DFT results

According to PET-MAD-S 1.6 (machine-learned potential), orthorhombic KInS (Cmcm) has a volume per atom of 29.4 A^3/atom.

At the r²SCAN+D3(BJ)-ATM level, trigonal BeCd3Te4 (P3m1) shows a volume per atom of 31.6 A^3/atom.

According to BEEF-vdW, AgInSn (P2/m) has a volume per atom of 25.0 A^3/atom.

At the PBEsol level, BeZnS2 (P-4m2) (at 6 GPa) shows a volume per atom of 15.6 A^3/atom.

At the PET-MAD-S 1.6 (machine-learned potential) level, GaSc3AlN5 (P1) shows a volume per atom of 13.0 A^3/atom.

At the AM05 level, orthorhombic InAlPSb (Pmm2) (at 1 GPa) shows a volume per atom of 27.0 A^3/atom.

As measured, BaAu2 (P6/mmm) has a volume of 27.44 Å³/atom (diffraction). At the HSEsol level, hexagonal BaAu2 (P6/mmm) shows a volume per atom of 27.4 A^3/atom.

At the AM05 level, trigonal YInGa (P3m1) shows a volume per atom of 21.9 A^3/atom.

At the HSE06 level, orthorhombic CaNi2PtAl2 (Cmmm) shows a volume per atom of 15.8 A^3/atom.

According to PBEsol, orthorhombic Pd5Al3 (Cmmm) has a volume per atom of 14.1 A^3/atom.

According to HISS, Zr4AgIn (P2/m) has a volume per atom of 22.0 A^3/atom.

According to PBEsol, orthorhombic Rb2PdOSe (Imm2) has a volume per atom of 23.4 A^3/atom.

According to rVV10, MoSbBi (I4/mmm) (at 1 GPa) has a volume per atom of 25.9 A^3/atom.

According to r²SCAN+D3(BJ)-ATM, tetragonal Sn3GeO8 (P-4m2) (at 10 GPa) has a volume per atom of 12.1 A^3/atom.

At the HSE06 level, tetragonal In2Al2P3As (P-4m2) (+3% uniaxial strain along [110]) shows a volume per atom of 23.8 A^3/atom.

As measured, CuBr (F-43m) has a volume of 23.09 Å³/atom (diffraction). At the PET-OMat-S (machine-learned potential) level, gamma-copper monobromide shows a volume per atom of 23.2 A^3/atom.

At the r2SCAN level, tetragonal VW3 (P4/mmm) shows a volume per atom of 15.2 A^3/atom.

At the r2SCAN level, orthorhombic AuAg (Pmma) shows a volume per atom of 17.4 A^3/atom.

At the rVV10 level, trigonal Pt3ZrS5Te3 (P3m1) shows a volume per atom of 22.7 A^3/atom.

At the HISS level, tetragonal Ca4Ir2InGaN2 (I4/mmm) shows a volume per atom of 19.5 A^3/atom.

At the PBEsol level, RbCd4P2As (R-3m) (+1.5% biaxial strain in the (0001) plane) shows a volume per atom of 25.6 A^3/atom.

In experiments on unstrained C (Fd-3m), the volume is 5.67 Å³/atom (diffraction). At the AIREBO (force field) level, diamond (carbon) (+1.2% biaxial strain in the (110) plane) shows a volume per atom of 5.8 A^3/atom.

At the PBEsol level, rhombohedral In2BiSe (R-3m) shows a volume per atom of 27.1 A^3/atom.

According to r2SCAN, tetragonal cadmium germanium nitride (I-42d) has a volume per atom of 13.0 A^3/atom.

In experiments on OsB2 (Pmmn), the volume is 9.14 Å³/atom (diffraction). At the LDA level, orthorhombic OsB2 (Pmmn) shows a volume per atom of 9.0 A^3/atom.

According to LDA, monoclinic scandium orthoarsenate (P2_1/c) has a volume per atom of 10.2 A^3/atom.

According to OFR2, trigonal CuAl5 (P-3m1) has a volume per atom of 15.0 A^3/atom.

According to LDA, monoclinic K2CdBr2Cl2 (C2/m) has a volume per atom of 28.1 A^3/atom.

According to PBEsol, tetragonal Fr2AsOCl4F (I4mm) has a volume per atom of 28.5 A^3/atom.

According to PBEsol, monoclinic AlGaV2O8 (C2/m) has a volume per atom of 11.1 A^3/atom.

According to r2SCAN, Ti2HfZn (I4/mmm) has a volume per atom of 17.4 A^3/atom.

According to r2SCAN, tetragonal SrZrAg2 (P4/mmm) has a volume per atom of 24.2 A^3/atom.